Compound	Space group	experiment	Theory	Bulk modulus [GPa]
Al5HfN6	C2/m	-	PET-OMat-S (machine-learned potential)	222
rock-salt GaTe	Fm-3m	GaTe (C2/m): bulk modulus = 36.1 GPa (high-pressure diffraction)	hybrid DFT (HSE06)	54
Sc4PdAg2Ga	R-3m	-	MACE-MPA-0 (machine-learned potential)	73
hexagonal Ru2Ge	P-62m	-	DFT (PBEsol)	249